According to rev-vdW-DF2, NbWS2Te2 [P-6m2] has a lattice parameter a of 3.415 Å and a cell parameter along the c axis of 13.03 Å. Experimentally, BaO2 (I4/mmm) has a = 3.815, c = 6.851 Å (tetragonal CaC2 type, 298 K). At the PBE level, tetragonal BaO2 shows a lattice parameter a of 3.849 Å and a cell parameter along the c axis of 6.967 Å. At the PBE level, CoCuSi2 [Pmn21] shows a lattice parameter a of 3.390 Å, a length of lattice vector b of 5.210 Å, a cell parameter along the c axis of 5.693 Å, a mass density of 5.902 g/cm³, a mean NN distance of 2.294 Å and a minimum interatomic distance of 2.282 Å. According to PBE, a gallium atom occupying a carbon lattice site in zinc-blende GeC [F-43m] (1 in 16) has a lattice parameter a of 4.678 Å, a ⟨d_NN⟩ (dopant site, 4-fold coordination) of 2.267 Å and a volume change per atom of 4.837 %. In the lab, ZnGeO3 (R-3) shows a = 4.957, c = 13.86 Å (ilmenite type, high-pressure phase). According to PBEsol, ilmenite-type ZnGeO3 [R-3] has a lattice parameter a of 4.982 Å and a cell parameter along the c axis of 13.83 Å. According to PBEsol, a freestanding sheet of ordered ScSbSe0.5STe1.5 has a lattice parameter a of 3.927 Å, a length of lattice vector b of 7.050 Å, a mean NN distance of 2.681 Å, an out-of-plane distance between the outermost atoms of 6.881 Å, an average distance from Se to its 3 nearest neighbors of 2.728 Å and an average distance from S to its 3 nearest neighbors of 2.604 Å. According to PBEsol, ordered Sn1.5Ge1.5N4 [R3] has a lattice parameter a of 10.06 Å and a cell parameter along the c axis of 6.248 Å. At the PBEsol level, an antimony atom occupying a germanium lattice site in zinc-blende Si0.5Ge0.5 (1 in 16) shows a lattice parameter a of 5.561 Å, a ⟨d_NN⟩ (dopant site, 4-fold coordination) of 2.581 Å and a volume change per atom of 1.209 %. According to r2SCAN, Cd substituting for Al (site 2 of 2) in Al4Zr2C5 [R-3m] (25% Cd) has a lattice parameter a of 3.385 Å, a cell parameter along the c axis of 42.59 Å, a ⟨d_NN⟩ (dopant site, 4-fold coordination) of 2.353 Å and a volume change per atom of 6.612 %. According to PBE, Cu substituting for Zn (site 7 of 7) in MgZn7O8 [Pm] (14.3% Cu) has a lattice parameter a of 7.769 Å, a length of lattice vector b of 3.290 Å, a cell parameter along the c axis of 7.733 Å, a ⟨d_NN⟩ (dopant site, 4-fold coordination) of 2.002 Å and a volume change per atom of -0.427 %. According to PBEsol, RuNiGe2 [Pmc21] has a lattice parameter a of 3.128 Å, a length of lattice vector b of 6.159 Å, a cell parameter along the c axis of 5.723 Å, a mass density of 9.187 g/cm³, a mean NN distance of 2.383 Å and a minimum interatomic distance of 2.354 Å. Experimentally, BaC2N2S2 (C2/c) has a = 10.188, b = 6.872, c = 8.522 Å (diffraction, on the paper's own axes). According to PBEsol, BaC2N2S2 [C2/c] has a lattice parameter a of 10.41 Å, a length of lattice vector b of 6.713 Å, a cell parameter along the c axis of 8.410 Å, a mass density of 2.865 g/cm³, a mean NN distance of 1.542 Å and a conventional unit cell angle β of 90.06 deg. According to r2SCAN, Bi substituting for Ti in HfZrTiN3 [P3m1] (1 in 4) has a lattice parameter a of 3.211 Å, a cell parameter along the c axis of 7.841 Å, a ⟨d_NN⟩ (dopant site, 6-fold coordination) of 2.358 Å and a volume change per atom of 5.407 %. As measured, K4ZnP2 (R-3m) has a = 5.664, c = 26.101 Å (diffraction). According to PBE, K4ZnP2 [R-3m] has a lattice parameter a of 5.657 Å and a cell parameter along the c axis of 26.27 Å. According to PBE, Ce substituting for Al (4-fold site) in θ-Al2O3 [C2/m] (1 in 12) has a lattice parameter a of 12.07 Å, a length of lattice vector b of 3.035 Å, a cell parameter along the c axis of 5.840 Å, a ⟨d_NN⟩ (dopant site, 4-fold coordination) of 2.186 Å and a volume change per atom of 7.215 %. At the PBE level, ordered Cr2Ga0.5Al0.5C [P-6m2] shows a lattice parameter a of 2.853 Å and a cell parameter along the c axis of 12.62 Å.